Simulation summary

DFT (PBE) predicts that TiGeSi (space group F222) (-1.5% uniaxial strain along [100]) has an electronic DOS in a window of about ±0.2 eV centered on the Fermi energy of 0.373 states/eV per atom.

mBJ gives Au2BiInO4 (space group P-3m1) an effective mass of electrons of 0.62 mₑ.

DFT (PBEsol) gives W3MoS4Te4 (space group Pm) (uniaxially strained by +3% along [010]) an electronic DOS in a window of about ±0.4 eV centered on the Fermi energy of 0.319 states/eV per atom.

HSEsol gives B2NAs (space group P-4m2) (-0.5% uniaxial strain along [001]) a calculated lowest direct bandgap of 0.640 eV.

PET-OMAD-S (machine-learned potential) gives NbZr3O8 (space group P-4m2) ((001) in-plane biaxial strain of -3%) an atomic volume of 10.4 Å³ per atom.

DFT (PBE) gives SnSi3S8 (space group C2) (+3.6% shear deformation between [010] and [001]) an average nearest-neighbor distance of 2.173 Å, a minimum distance from Si to its nearest neighbors of 2.136 Å and a longest Si bond length in the first coordination shell of 2.171 Å.

DFT (PBEsol) gives ZrNbO4 (space group P-4m2) ((001) in-plane biaxial strain of +1.5%) (remark: doubtful: the average over energy may be far from the value at the Fermi level itself, and can even change the other way) an electronic DOS in a window of about ±0.2 eV centered on the Fermi energy of 0.637 states/eV per atom.

DFT (PBEsol) predicts that bixbyite vanadium trioxide has an electronic DOS in a window of about ±0.4 eV centered on the Fermi energy of 0.700 states/eV per atom, a spin polarization near the Fermi level of 94.85 % and a largest single-site spin moment (m_max) of 1.565 μB. When it is measured, the ordered moment is 0.4 μB (cubic bixbyite, for V, 4 K, neutron powder diffraction).